Compound & Space group & Theory & Volume [Å³/atom] & measured \\
\hline
(N2H6)Br2·2H2O & P21/c & r²SCAN+rVV10 & 10 & volume 10.50 Å³/atom (223 K, diffraction) \\
CuPdO$_3$ & Cmc2$_1$, orthorhombic & r2SCAN & 10 & - \\
Y$_4$Rh$_3$Bi$_8$ & P$\bar{4}$m2, tetragonal & r²SCAN+rVV10 & 26 & - \\
CsCe2Br7 & Pnma & r²SCAN+U & 37 & volume 35.85 Å³/atom (200 K, diffraction) \\